Computed values

orthorhombic FeLiS3Sc (#36) / r2SCAN+rVV10 / mass density 2.95 g/cm^3 / decomposition energy (negative if stable) 103 meV atom⁻¹ / cohesive energy Ec 4.77 eV atom⁻¹
PuVO4 (I41/amd) / DFT-r2SCAN / volume 14 Å³ per atom
orthorhombic MnNiO6Sb (#65) / DFT-r2SCAN / calculated bandgap 0.0 eV
orthorhombic ordered SrHf0.25Ti0.75O3 (#65) / DFT-HSE06 / ΔHf -3.3 eV atom⁻¹
orthorhombic Ge2RhU (#71) / DFT-r2SCAN / ΔHf -0.6 eV atom⁻¹
monoclinic CuFe2NaS4 (#11) / DFT-r2SCAN / maximum on-site magnetic moment 3.29 μ_B / saturation magnetic polarisation Js 0.00 T / energy gain of the FM state over the most stable alternative spin configuration -441 meV per magnetic atom
rhombohedral O3RbYZn (#160) / DFT-HSE06 / calculated smallest direct band-gap energy Eg,dir 3.95 eV / mass density 5.20 g/cm^3 / decomposition energy (negative if stable) 39 meV atom⁻¹
polarite (BiPbPd2) / DFT-r2SCAN / volume 21 Å³ per atom
HfMnIr2 (Pmmm) / DFT-r2SCAN / maximum on-site magnetic moment 3.98 μ_B / saturation magnetic polarisation Js 0.00 T / magnitude of the spin polarisation P at the Fermi energy 0.0 % / energy gain of the FM state over the most stable alternative spin configuration -21 meV per magnetic atom
triclinic CsHSO4·H2O (#1) / r2SCAN+rVV10 / magnetic moment 0.0 μB/atom
CsScCl3 (P63/mmc) / DFT-HSE06 / calculated smallest direct band-gap energy Eg,dir 0.93 eV
orthorhombic caesium metavanadate (CsVO3) (#74) / DFT-r2SCAN / volume 20 Å³ per atom; vs experiment: CsVO3 (Pbcm): volume 19.11 Å³/atom (diffraction)
Tl2WO4 (P-3m1) / DFT-PBE / ΔHf -1.7 eV atom⁻¹; vs experiment: Tl2WO4 (phase not stated): formation enthalpy -1159 kJ/mol (298 K)
rhombohedral NiSr8Y (#166) / DFT-r2SCAN / magnetic moment 0.0 μB/atom
ZrI2 (R-3) / r2SCAN+rVV10 / mass density 5.60 g/cm^3 / decomposition energy (negative if stable) 69 meV atom⁻¹ / cohesive energy Ec 3.94 eV atom⁻¹
Mg9Tl2Pb2 (P4/mmm) / DFT-r2SCAN / ΔHf -0.1 eV atom⁻¹